DFT results

PET-OMat-S+D3(BJ) (machine-learned potential) run on Lu2ZnS4 in Fd-3m (remark: without LO-TO splitting) finished: highest-frequency Γ mode without LO–TO splitting = 359 cm-1
PBE+D3(BJ) run on HfS2 in P-3m1, on the lattice of HfSe2 (remark: without LO-TO splitting) finished: highest-frequency Γ mode without LO–TO splitting = 308 cm-1 [expt.: unstrained HfS2 (1T, P-3m1): highest zone-centre phonon = 340.2 cm⁻¹ (300 K, Raman scattering)]
PBE run on wurtzite BN, -2.4% (0001) biaxial strain (remark: without LO-TO splitting) finished: highest-frequency Γ mode without LO–TO splitting = 1144 cm-1 [expt.: unstrained BN (hexagonal, AA' stacking, P63/mmc): highest zone-centre phonon = 1367 cm⁻¹ (infrared spectroscopy)]
r2SCAN run on GaAlPSb in Pmm2, ε_biax = +2% in the (010) plane, all other strains zero (remark: without LO-TO splitting) finished: highest-frequency Γ mode without LO–TO splitting = 378 cm-1
PBE+D3(BJ) run on Ti3S5Se in P3m1 (remark: without LO-TO splitting) finished: highest-frequency Γ mode without LO–TO splitting = 395 cm-1
LDA run on AsI3 in P63 (remark: without LO-TO splitting) finished: highest-frequency Γ mode without LO–TO splitting = 191 cm-1 [expt.: AsI3 (R-3): highest zone-centre phonon = 216 cm⁻¹ (solid-state vibrational spectra)]
PBEsol run on InGaS2, nanosheet (remark: without LO-TO splitting) finished: highest-frequency Γ mode without LO–TO splitting = 326 cm-1
PBE run on Cd2TiGeO6 in R3 (remark: without LO-TO splitting) finished: highest-frequency Γ mode without LO–TO splitting = 644 cm-1
PBEsol run on RuNiSi2 in P21, -3% uniaxial strain along [001], other dimensions held (remark: without LO-TO splitting) finished: highest-frequency Γ mode without LO–TO splitting = 461 cm-1
PET-MAD-S 1.6 (machine-learned potential) run on Sr2ZnN2 in I4/mmm (remark: without LO-TO splitting) finished: highest-frequency Γ mode without LO–TO splitting = 679 cm-1
SevenNet-0 (machine-learned potential) run on TaRhIr2 in P4/mmm (remark: without LO-TO splitting) finished: highest-frequency Γ mode without LO–TO splitting = 129 cm-1
PET-OMat-S (machine-learned potential) run on Ir3Ni3GeSi2 in P-6 (remark: without LO-TO splitting) finished: highest-frequency Γ mode without LO–TO splitting = 393 cm-1